| compound | symmetry | case | experiment | method | remark | highest Γ-point phonon frequency [cm^-1] |
|---|---|---|---|---|---|---|
| Zr2CN | P4/mmm | [100] axis strained by +2.25%, remaining dimensions unchanged | - | vdW-DF-cx | without LO-TO splitting | 522 |
| Pb2HfTiO6 | R3m | - | - | SevenNet-0 (machine-learned potential) | without LO-TO splitting | 773 |
| HfSTe | - | nanosheet, biaxially strained in plane by +0.5% | - | GGA-PBEsol | without LO-TO splitting | 291 |
| SiGe | R-3m | +1% biaxial strain in the (10-10) plane | Si0.5Ge0.5 (diamond-type random alloy, Fd-3m): highest zone-centre phonon 490 cm⁻¹ (film, 300 K, Raman scattering) | GFN1-xTB (tight binding) | without LO-TO splitting | 429 |
| wurtzite gallium mononitride | P6_3mc | - | highest zone-centre phonon 692 cm⁻¹ (300 K, inelastic x-ray scattering) | r²SCAN+D4 | without LO-TO splitting | 706 |
| HgZn2O3 | P3m1 | - | - | MACE-MPA-0 (machine-learned potential) | without LO-TO splitting | 548 |
| ordered Ga0.5Al0.5P | R3m | -1.2% isotropic strain within the (0001) plane | - | GGA-PBEsol | without LO-TO splitting | 455 |
| cubic perovskite potassium metaniobate | - | +1.5% isotropic strain within the (001) plane | unstrained KNbO3 (cubic, Pm-3m): highest zone-centre phonon 826 cm⁻¹ (710 K, LO3 mode, IR reflectance) | PET-OMAD-S (machine-learned potential) | without LO-TO splitting | 472 |
| SnSi2Ge3 | I-4m2 | +1% isotropic strain within the (001) plane | - | GGA-PBE | without LO-TO splitting | 366 |
| CdHgZnSe3 | P3m1 | - | - | PET-OMat-S+D3(BJ) (machine-learned potential) | without LO-TO splitting | 222 |
| rhombohedral CsGeCl3 | R3m | -0.75% biaxial strain in the (0001) plane | unstrained CsGeCl3 (R3m): highest zone-centre phonon 237 cm⁻¹ (powder, unpolarised Raman) | GGA-PBE | without LO-TO splitting | 225 |
| InGa3Al2P6 | P3m1 | - | - | GFN1-xTB (tight binding) | without LO-TO splitting | 400 |
| Fe2PtPd2Ni3 | Pmm2 | - | - | PET-OMat-S (machine-learned potential) | without LO-TO splitting | 244 |
| YSc2InN4 | P2/m | shear strain of +3% between the [100] and [010] directions | - | GGA-PBEsol | without LO-TO splitting | 613 |
| 2H-tungsten(IV) selenide | - | - | highest zone-centre phonon 310 cm⁻¹ (resonant Raman scattering) | optB86b-vdW | without LO-TO splitting | 301 |
| barium aluminum tantalate | Fm-3m | - | - | GGA-PBEsol | without LO-TO splitting | 782 |
| ordered PbZr0.5Hf0.5O3 | Pmm2 | - | - | SevenNet-l3i5 (machine-learned potential) | without LO-TO splitting | 690 |
| ordered BaZr0.5Ti0.5O3 | P4mm | - | - | rigid-ion Morse (force field) | doubtful; without LO-TO splitting | 855 |
| ordered RbSn0.5Ge0.5I3 | P4/mmm | - | - | PET-OMAD-S+D3(BJ) (machine-learned potential) | without LO-TO splitting | 135 |
| CsNaMnH6 | F-43m | - | - | PET-OMat-S+D3(BJ) (machine-learned potential) | without LO-TO splitting | 1715 |
| NbTiO4 | P4/mmm | - | - | MACE-MPA-0 (machine-learned potential) | without LO-TO splitting | 556 |
| MgCoO2 | R-3m | - | - | rigid-ion Morse (force field) | without LO-TO splitting | 683 |
| Li2IrZn | F-43m | - | - | GGA-PBEsol | without LO-TO splitting | 439 |
| HfNiZn5 | P4/mmm | - | - | MACE-MPA-0 (machine-learned potential) | without LO-TO splitting | 239 |
| CuIn2Sn2 | C2/c | - | - | MACE-MPA-0 (machine-learned potential) | without LO-TO splitting | 145 |
| tantalum monoarsenide | I4_1md | -1% isotropic strain within the (001) plane | unstrained TaAs (non-centrosymmetric body-centred tetragonal, I41md): highest zone-centre phonon 260.9 cm⁻¹ (single crystal, 300 K, polarized Raman scattering) | GGA-PBE | without LO-TO splitting | 252 |
| BeHg3Zn2Se6 | Cm | - | - | PET-MAD-S 1.6+D3(BJ) (machine-learned potential) | without LO-TO splitting | 478 |
| HfCrN2 | P-3m1 | - | - | MACE-MPA-0 (machine-learned potential) | without LO-TO splitting | 434 |
| ordered Mg0.75Zn0.25F2 | Pmmm | - | - | SevenNet-l3i5+D3(BJ) (machine-learned potential) | without LO-TO splitting | 512 |
| PtCuAl3 | P3m1 | +1% isotropic strain within the (0001) plane | - | EAM (force field) | without LO-TO splitting | 323 |
| PbSnSTe | Pmm2 | - | - | GGA-PBE | without LO-TO splitting | 180 |
| ordered Hg0.25Zn0.75Se0.5Te0.5 | Pm | - | - | Stillinger-Weber (force field) | without LO-TO splitting | 319 |